Simulation summary

Calculations on Si6GeC5 (No. 157) (under uniaxial strain of -1.5% in the [11-20] direction) with PET-MAD-S 1.6+D3(BJ) (machine-learned potential) yield a volume of 11.5 A^3/atom.
With PET-OMAD-S+D3(BJ) (machine-learned potential), we obtain for Ga3AlP3As (No. 8) (+2.4% isotropic strain within the (001) plane) a volume of 20.7 A^3/atom.
With r2SCAN, we obtain for W2GeSi3 (No. 10) a volume of 13.8 A^3/atom.
With rev-vdW-DF2, we obtain for WMoSeTe3 (P3m1) (-1% biaxial strain in the (0001) plane) a volume of 23.7 A^3/atom.
With r2SCAN, we obtain for anti-K2NiF4-type Ca4Bi2O a volume of 26.6 A^3/atom.
Experiment gives GaP (F-43m) a volume of 20.24 Å³/atom (diffraction). Calculations on zinc-blende GaP (F-43m) with PBE+D3 yield a volume of 20.6 A^3/atom.
Calculations on LiAuO (No. 70) with PBE yield a volume of 13.3 A^3/atom.
With PBEsol, we obtain for ZrTaCu2 (P4mm) (+3% biaxial strain in the (001) plane) a volume of 15.8 A^3/atom.
With MACE-MPA-0 (machine-learned potential), we obtain for KBiHf2O6 (P4/mmm) a volume of 14.1 A^3/atom.
Calculations on barium zirconium trisulfide (No. 156) with PBEsol yield a volume of 24.8 A^3/atom.
Experimentally, WS2 (P63/mmc) has a volume of 17.68 Å³/atom (diffraction). Calculations on 2H-tungsten(IV) sulfide with r2SCAN+rVV10 yield a volume of 18.1 A^3/atom.
With PBEsol, we obtain for Ca2TiSnO6 (No. 25) a volume of 12.5 A^3/atom.
In the lab, LaBr3 (P63/m) shows a volume of 30.98 Å³/atom (diffraction). With PBE+D3(BJ), we obtain for hexagonal lanthanum tribromide a volume of 30.6 A^3/atom.
With LDA, we obtain for bismuth ruthenium oxide (No. 227) a volume of 11.8 A^3/atom.
With PET-OMat-S (machine-learned potential), we obtain for MoAg (No. 65) (+1.6% isotropic strain within the (001) plane) a volume of 16.6 A^3/atom.
In the lab, S (Fddd) shows a volume of 25.76 Å³/atom (298 K, diffraction). Calculations on elemental sulfur (No. 152) with PBEsol yield a volume of 24.8 A^3/atom.
Experimentally, CdP2 (Pna21) has a volume of 23.07 Å³/atom (diffraction). With PET-OMat-S (machine-learned potential), we obtain for orthorhombic cadmium diphosphide a volume of 24.0 A^3/atom.
Experimentally, LiBr (Fm-3m) at ambient pressure has a volume of 20.81 Å³/atom (diffraction). With r2SCAN, we obtain for rock salt lithium bromide (No. 225) (at 6 gigapascals) a volume of 17.5 A^3/atom.
Calculations on Cu2GaAlO4 (P-3m1) (+1.2% biaxial strain in the (10-10) plane) with PBEsol yield a volume of 10.6 A^3/atom.
Experimentally, unstrained TbN (Fm-3m) has a volume of 15.01 Å³/atom (diffraction). With PET-OMat-S (machine-learned potential), we obtain for rock salt terbium(III) nitride (under uniaxial strain of +1.6% in the [111] direction) a volume of 15.2 A^3/atom.
With WC, we obtain for Cu3PdN (No. 221) (+1.5% isotropic strain within the (110) plane) a volume of 11.4 A^3/atom.
With PBE, we obtain for K2ZnZrO4 (No. 216) (at 6 gigapascals) a volume of 20.6 A^3/atom.
Calculations on ZrTaNb2N4 (No. 187) (under uniaxial strain of +1.5% in the [0001] direction) with PET-MAD-S 1.6 (machine-learned potential) yield a volume of 11.1 A^3/atom.
With PBE, we obtain for Sc3BBi (No. 221) a volume of 20.6 A^3/atom.
Calculations on GaAl4As5 (No. 160) (under uniaxial strain of +2.4% in the [0001] direction) with PBEsol yield a volume of 23.2 A^3/atom.
Experimentally, Ta2O5 (Pmmm) has a volume of 12.73 Å³/atom (diffraction). With PBEsol, we obtain for ditantalum pentoxide (No. 139) a volume of 18.9 A^3/atom.
With PBEsol, we obtain for BaTiO2S (Pmm2) (-0.8% biaxial strain in the (010) plane) a volume of 17.1 A^3/atom.
With MACE-MPA-0 (machine-learned potential), we obtain for 4H-GeC (P63mc) (-2% biaxial strain in the (0001) plane) a volume of 12.0 A^3/atom.
Calculations on Zr2Ni2GeSi (No. 31) with LDA yield a volume of 14.6 A^3/atom.
Calculations on Sn4Si4C5Ge3 (No. 6) with PBEsol yield a volume of 16.8 A^3/atom.
With PBEsol, we obtain for Pb2GaVO6 (No. 25) a volume of 13.1 A^3/atom.
Calculations on La2RuAlO6 (No. 123) with SevenNet-l3i5 (machine-learned potential) yield a volume of 12.0 A^3/atom.